{"formula": "tetragonal FeSe2Tl", "sg": "I-4m2, No. 119", "xc": "DFT (r2SCAN)", "average volume per atom [A^3/atom]": 25.7, "measured": "FeSe2Tl (C2/m): volume 25.75 Å³/atom (diffraction)"}